Crystal & Space group & System & Functional & net magnetic moment μ [μB/atom] & expt. \\
\hline
MnVBiSb & P3m1 & at 2 GPa & revTPSS & 1.14 & - \\
orthorhombic Bi$_{2}$In$_{2}$Pd$_{3}$Co$_{3}$ & Pmm2 & - & PBE+rVV10L & 0.26 & - \\
L12 MnPt3 & Pm-3m & - & GGA-PBEsol & 1.06 & net moment 1.01 μB/atom (give or take 0.08, on a bulk sample) \\
monoclinic Nb$_{2}$HfMnO$_{8}$ & P2 & - & PBE+U & 0.00 & - \\
Fe2PtNi9 & P4/mmm & - & r²SCAN & 1.07 & - \\
rhombohedral Ti$_{2}$CdNiO$_{6}$ & R3 & - & GGA-PBEsol & 0.20 & - \\
cubic Ni & Fm$\bar{3}$m & - & r²SCAN & 0.75 & saturation moment per atom 0.61 μB (fcc) \\
cubic CoRh & Fd$\bar{3}$m & - & GGA-PBE & 1.12 & - \\
CsKMnF4 & P4/mmm & - & r²SCAN & 0.00 & - \\
CoNiCuIn & F-43m & - & r²SCAN & 0.52 & - \\
monoclinic VCuOF$_{4}$ & P2$_{1}$/c & - & PBE+U & 0.00 & - \\
monoclinic CoLiF$_{4}$ & P2$_{1}$/c & +2% strain applied along the [010] axis & mBJ & 0.00 & - \\
orthorhombic Fe$_{2}$WHf & Pmmm & at the lattice parameters of HfWRu$_{2}$ & GGA-PBEsol & 0.55 & - \\
Pb2RuTaO6 & P4/mmm & +2% uniaxial strain along [001], other dimensions held & GGA-PBEsol & 0.10 & - \\
tetragonal Cu$_{3}$Pt$_{2}$Fe$_{2}$ & I4/mmm & at the lattice parameters of Fe$_{2}$Pt$_{2}$Ni$_{3}$ & GGA-PBE & 0.83 & - \\
orthorhombic Cu$_{2}$PtCo & Pmmm & - & r²SCAN & 0.57 & - \\